Simulation summary

r2SCAN predicts that hexagonal CoNiGe [P6₃/mmc, No. 194] has a mean atomic volume of 11.5 Å^3/atom.
HSEsol predicts that Li2SrSnSe4 [I-42m] has a mean atomic volume of 24.7 Å^3/atom.
PBE predicts that orthorhombic NaVCl₃ [Cmcm, No. 63] has a mean atomic volume of 25.2 Å^3/atom.
r2SCAN+U gives hexagonal FeAlRh₂O₆ [P6̄m2, No. 187] a mean atomic volume of 10.3 Å^3/atom.
r2SCAN predicts that cubic MgHfF₆ [Fm3̄m, No. 225] has a mean atomic volume of 15.7 Å^3/atom.
r2SCAN+rVV10 predicts that monoclinic Ta₂NiTe₃ [P2₁/m, No. 11] has a mean atomic volume of 24.5 Å^3/atom.
r2SCANh gives rhombohedral KSbO₃ [R3̄, No. 148] a mean atomic volume of 15.2 Å^3/atom. In the lab, KSbO3 (R-3) shows a volume of 15.11 Å³/atom (diffraction).
PBE gives orthorhombic HfOsB [Pnma, No. 62] a mean atomic volume of 13.5 Å^3/atom.